Zn₂Cd₂MgS₅ [R3m, rhombohedral], at p = 2 GPa by WC → hole mass (harmonic mean over directions) 0.458 m_e
Zn₄SSe₂Te [P3m1, trigonal] by DFT-PBEsol → elastic constant C33 121.8 GPa, elastic constant C44 22.60 GPa, Poisson's ratio (Hill average) 0.307, longitudinal speed of sound in a polycrystal 4.340 km/s, transverse speed of sound in a polycrystal 2.289 km/s, elastic Debye temperature 268.4 K
ZnSiO3 [C2/m], -2.25% uniaxial strain along [010], other dimensions held by PW91 → mean electron effective mass 0.32 m_e
NbTaLuLaO₈ [P2, monoclinic], (010) in-plane biaxial strain of -1% by MACE-MPA-0 (machine-learned potential) → energy relative to the unstrained cell 2.345 meV/atom, mean in-plane stress, positive in tension -2.862 GPa
TiSnBa₂O₆ [Amm2, orthorhombic], [001] axis strained uniaxially by +0.5% by rigid-ion Morse (force field) (remark: doubtful) → energy relative to the unstrained cell 0.247 meV/atom, uniaxial stress, positive in tension 1.165 GPa
Au₂K₃Rb₃O₂ [P4̄m2, tetragonal] by revPBE+D3(BJ) (remark: doubtful: the gap is so narrow that the bands may be inverted) → mean electron effective mass 0.34 m_e
Ru₇Ti₂Ta₅ [P4/mmm, tetragonal], (001) in-plane biaxial strain of -0.75% by DFT-PBEsol → calculated band gap 0.00 eV
MoWNb₂S₈ [Pmm2, orthorhombic] by GFN1-xTB (tight binding) (remark: doubtful: it relaxed to a cell whose proportions differ from the given one's by over 8%; without LO-TO splitting) → highest zone-center phonon frequency 414 cm-1
InScN₂ [Pmm2, orthorhombic], (001) in-plane biaxial strain of -0.75% by DFT-PBEsol (remark: doubtful) → hole mass (harmonic mean over directions) 0.740 m_e
Cu₂O [Pn3̄m, cubic], [110] axis strained uniaxially by +1% by DFT (LDA) → volume 12.1 Å³/atom; vs observed: unstrained Cu2O (Pn-3m): volume = 12.96 Å³/atom (diffraction)
W₂Se₃Te [P3̄m1, trigonal], P3̄m1 ordering, 5% unlike pairs by DFT (LDA) (remark: doubtful: it includes the strain energy of another functional's geometry) → energy relative to the P-3m1 order with 20% unlike pairs 0.348 meV/atom
Ga3BAs4 [P-43m] by DFT-r2SCAN → volume 20.3 Å³/atom